crystal; space group; system; method; volume [Å³/atom]; experimental value
Mg4HgO5; P63/mmc; -; r2SCAN+rVV10; 10.7; -
AlSi3N5; Pm; no spin; r²SCAN; 10.5; -
AgBiO2; P21/m; -; optB86b-vdW; 17.9; -
orthorhombic Ta5B3; Cmcm, no. 63; -; r²SCAN; 12.9; -
Be3Te8SeO16F12; Pm; -; HSE06+D3; 14.2; -
orthorhombic MoTl2O6; Pbcn, no. 60; -; r²SCAN; 13.5; -
triclinic ZrCa2O3; P1, no. 1; -; r²SCAN; 14.4; -
monoclinic Sn5MgN4; P2/m, no. 10; -; r2SCAN+rVV10; 17.4; -
Ti2VAl; Cmcm; -; r²SCAN; 16.1; -
tetragonal MnLiO2; I41/a, no. 88; -; r2SCAN+U; 9.0; MnLiO2 (Pmmn): volume = 9.23 Å³/atom (diffraction)
tetragonal Co2B; I4/mcm, no. 140; -; r²SCAN; 8.6; volume = 8.85 Å³/atom (diffraction)
monoclinic Cs4ON10; C2, no. 5; -; r2SCAN+rVV10; 21.4; -
orthorhombic WInN3; Pnma, no. 62; -; r²SCAN; 13.5; -
orthorhombic Mg5CBi2; Pnma, no. 62; -; r2SCAN+rVV10; 22.0; -
tetragonal W7Ti; P4/mmm, no. 123; -; r²SCAN; 15.8; -
rhombohedral Ti2BaSe5; R3m, no. 160; -; r²SCAN; 25.1; -
trigonal Mn6VZr4Si; P-3m1, no. 164; -; r²SCAN; 16.6; -
hexagonal IrMnGe; P-62m, no. 189; -; r2SCAN+rVV10; 14.9; -
tetragonal Ru2Fe6Ca2Sr2GeSi7; P4mm, no. 99; -; r²SCAN; 17.2; -
BePtSe3; Cmcm; -; r2SCAN+rVV10; 21.5; -
ZnO; F-43m; -; r²SCAN; 11.8; ZnO (P63mc): volume = 11.90 Å³/atom (293 K, diffraction)
orthorhombic AgSbTeS; Pnma, no. 62; -; vdW-DF3-opt2; 27.8; -
Bi2Fe2O5; Pna21; -; r2SCAN+U+rVV10; 14.0; -
GeV2S4; Pm; -; r2SCAN+rVV10; 18.4; -